BiCrO3 in R32
functional: PET-OMat-S (machine-learned potential)
lowest zone-center optical phonon frequency (negative if imaginary): 106.0 cm-1

CoNi2Ge6 in I4/mmm, -1% biaxial strain in the (001) plane
functional: DFT (PBEsol)
density of electronic states g(E) within roughly 0.2 eV on either side of the Fermi level: 0.382 states/eV per atom
E_strained − E_unstrained: 1.531 meV/atom
average in-plane normal stress (+ tensile, − compressive): -1.603 GPa

NaCrSe2 in C2/m
functional: DFT (PBE)
remark: not the ground state
computed Eg: 0.68 eV

ZrCu in Pm-3m
functional: DFT (PBE)
remark: doubtful
density of electronic states g(E) within roughly 0.2 eV on either side of the Fermi level: 1.208 states/eV per atom
largest local magnetic moment (spin contribution): 0.209 μ_B

Pb2YInSe5 in Cmc21
functional: DFT-LDA
orientationally averaged effective hole mass (harmonic average): 0.386 m_e

Hg2GaAlO4 in P-3m1
functional: MACE-MPA-0 (machine-learned potential)
elastic stiffness coefficient c44: 13.24 GPa

HfTi3AlN3 in P-3m1, +2.4% uniaxial strain along [0001]
functional: DFT-LDA
E_strained − E_unstrained: 6.321 meV/atom
uniaxial tensile stress (negative in compression): 7.377 GPa

Ga2SbCl in R-3m
functional: PET-OMat-S (machine-learned potential)
remark: without LO-TO splitting
ω_max(Γ): 141 cm-1

KLaNBr in R3m, +0.8% biaxial strain in the (11-20) plane
functional: DFT (PBEsol)
length of lattice vector a: 3.910 Å
c-axis lattice parameter: 22.73 Å
ρ: 4.533 g cm⁻³
average distance from each atom to its closest neighbor: 2.768 Å
d_min(La–first shell): 2.397 Å
maximum distance from La to its first-shell neighbors: 2.410 Å

cubic Ag2O in Pn-3m, +1.5% uniaxial strain along [110]
functional: PET-MAD-S 1.6 (machine-learned potential)
remark: without LO-TO splitting
ω_max(Γ): 548 cm-1
measured: unstrained Ag2O (Pn-3m): highest zone-centre phonon = 540 cm⁻¹ (powder, 300 K, far-infrared absorption)

ordered W0.5Mo0.5Se2, freestanding sheet, +2% biaxial strain in its plane
functional: GFN1-xTB (tight binding)
remark: doubtful
orientationally averaged effective hole mass (harmonic average): 0.939 m_e

ScGe2SbTe5 in P3m1, +3% biaxial strain in the (0001) plane, other dimensions held
functional: rev-vdW-DF2
average distance from each atom to its closest neighbor: 2.977 Å
d_min(Te–first shell): 2.915 Å
maximum distance from Te to its first-shell neighbors: 3.293 Å

TaWMo2Se8 in Cm, +0.75% uniaxial strain along [010]
functional: r²SCAN+rVV10
remark: doubtful
density of electronic states g(E) within roughly 0.4 eV on either side of the Fermi level: 0.249 states/eV per atom

ordered Hf0.5Zr0.5O2 in P21/m, +1% uniaxial strain along [100]
functional: PET-OMat-S (machine-learned potential)
atomic volume: 11.5 Å^3/atom

ordered PbS0.75Se0.25 in Cmmm
functional: HSE06 hybrid DFT
computed minimum direct band gap: 0.936 eV

Mg3CdZn4O8 in Pm, +2% uniaxial strain along [001]
functional: SevenNet-l3i5 (machine-learned potential)
E_strained − E_unstrained: 2.265 meV/atom
uniaxial tensile stress (negative in compression): 2.849 GPa